First-principles data

2H-TaS2, 2D slab, 5 layers thick; LDA; work function 6.20 eV [observed: TaS2 (P63/mmc): work function = 5.6 eV]
ordered W0.5Mo0.5N(100) (Imm2), 7.1 Å thick film; rev-vdW-DF2; work function 4.70 eV
Fe, (001) film, about 8 Å thick; PBE (remark: doubtful: the cells may be in different spin or electronic states, so their differences needn't come from the stated change); work function 4.88 eV
FeTi, (110)-oriented slab, approximately 12 Å thick, with Cr on the outermost Fe sites; PBEsol; work function 4.88 eV
RuZrN2(11-20) (R-3m), 8.3 Å thick film; PBE; work function 3.94 eV
Al3As2Sb(010) (Imm2), 6.3 Å thick film; PBE; work function 4.90 eV
Ga2IrLi, (110)-oriented slab, thickness ≈ 8 Å; rev-vdW-DF2; work function 4.23 eV
rock-salt HfN (Fm-3m), (001) surface, 9.1 Å film; PW91; work function 2.32 eV [observed: HfN (Fm-3m): work function = 3.7 eV]
FeB-type ZrSi(001), 7.9 Å thick film; LDA; work function 4.13 eV
Ga2ZrSc(110) (Pmmm), 9.6 Å thick film; PBEsol; work function 4.02 eV
Zr2HfCN2(010) (Imm2), 6.9 Å thick film; LDA; work function 2.83 eV
PdSeS (Pca21), (100) surface, 11.5 Å film; PBEsol; work function 4.64 eV
NiAl (C2/m), (100) surface, 16.0 Å film; r²SCAN; work function 4.52 eV [observed: NiAl (CsCl structure (B2), Pm-3m): work function = 4.81 eV ((110) face, photoemission low-energy cutoff)]
TaGe2Sb (R3m), (11-20) surface, 5.5 Å film; PBEsol; work function 4.42 eV
InPd2Lu2, (100)-oriented slab, slab thickness of about 8 Å, indexed in the ordered cell, Lu atoms nearest the surface replaced with La; PBEsol; work function 2.66 eV
HfSi2, (001)-oriented slab, thickness ≈ 9 Å; r²SCAN; work function 4.40 eV
MnP-type PdGe(001), 9.3 Å thick film; PBEsol; work function 4.63 eV
Co4Fe(110) (I4/mmm), 5.2 Å thick film; revPBE; work function 4.22 eV
NbOSe (P63mc), 2D slab, 1 layer thick; LDA (remark: doubtful); work function 5.55 eV
ordered W0.5Mo0.5Si2, (100)-oriented slab, approximately 8 Å in thickness, {001}-oriented in the parent tetragonal frame, aluminum in place of the outermost silicon; PW91; work function 3.20 eV
SnZrS2Se2 (Cm), 2D slab, 1 layer thick; rev-vdW-DF2 (remark: doubtful); work function 6.21 eV
NiMoSi(110) (F-43m), 9.9 Å thick film; r²SCAN; work function 4.93 eV
GaCu2Sr(11-20) (R-3m), 4.2 Å thick film; r²SCAN; work function 3.23 eV
Cu2ZnPbS4 (I-4), (100) surface, 13.9 Å film; revPBE+D3(BJ); work function 5.33 eV